Calculated properties

Formula & Symmetry & Theory & Remark & Computed bandgap [eV] & measured \\
\hline
Sr7Cu16FeO24 & Cm & r2SCAN+U & - & 1.4 & - \\
rhombohedral Ca$_{8}$In$_{16}$O$_{31}$Se & R3m & r2SCANh & - & 2.8 & - \\
Pd4Te3Cl4 & P-1 & HSE06+D3 & - & 1.4 & - \\
orthorhombic Sb$_{7}$O$_{6}$F$_{9}$ & Aem2 & HSE06 & - & 4.1 & - \\
monoclinic Mg$_{2}$CdTe$_{3}$ & Cc & DD-r2SCANH with spin-orbit coupling & - & 3.0 & - \\
rhombohedral Cs$_{3}$In$_{2}$Cl$_{9}$ & R$\bar{3}$c & DD-RSH-CAM with spin-orbit coupling & - & 7.3 & - \\
triclinic Sn$_{2}$Te$_{5}$ & P1 & r2SCAN+rVV10 & - & 0.0 & - \\
orthorhombic Hf$_{3}$InN & Cmcm & r2SCANh & - & 0.0 & - \\
Cs2AgNbSe4 & Fddd & G0W0 with spin-orbit coupling & - & 3.3 & - \\
orthorhombic Cu$_{3}$SbSe$_{3}$ & Pnma & r2SCAN & - & 0.7 & band gap = 0.95 eV (powder, 295 K, optical absorption edge) \\
tetragonal SrCu$_{2}$O$_{2}$ & I4$_{1}$/amd & PBEsol & - & 1.7 & band gap = 3.3 eV \\
orthorhombic DyFeO$_{3}$ & - & r2SCANh & 4f levels left out & 3.1 & DyFeO3 (Pnma): band gap = 2.1 eV (nanostructure) \\
hexagonal Ta$_{16}$GeC$_{8}$As$_{7}$ & P$\bar{6}$m2 & r2SCAN & - & 0.0 & - \\
monoclinic CaBi$_{2}$O$_{4}$ & C2/c & HSE06 & - & 3.7 & - \\
La7InAl7AsO24 & P1 & r2SCANh & - & 5.3 & - \\
monoclinic ordered P$_{2}$Te$_{1.5}$Se$_{1.5}$ & Cm & HSE06 & - & 0.7 & - \\
In32P31N & P-43m & HSE06 & - & 1.1 & - \\
rhombohedral Sb$_{2}$Te$_{3}$ & R$\bar{3}$m & HSE06 with spin-orbit coupling & - & 0.2 & band gap = 0.3 eV (300 K) \\
tetragonal CuHg$_{2}$GaS$_{4}$ & I$\bar{4}$2m & HSE06 & - & 1.1 & - \\
orthorhombic Mg$_{3}$Zn$_{11}$ & Immm & r2SCAN & - & 0.0 & - \\
Bi4O4Se3 & P4/mmm & HSE06 & - & 0.8 & - \\
tetragonal NaAlTe$_{2}$ & I4/mcm & HSE06 & - & 2.0 & - \\
monoclinic CdZn$_{2}$S$_{3}$ & Cc & r2SCAN & - & 2.2 & - \\
monoclinic Bi$_{2}$(SeO$_{3}$)$_{2}$(SeO$_{4}$) & C2/c & HSE06 & - & 5.0 & - \\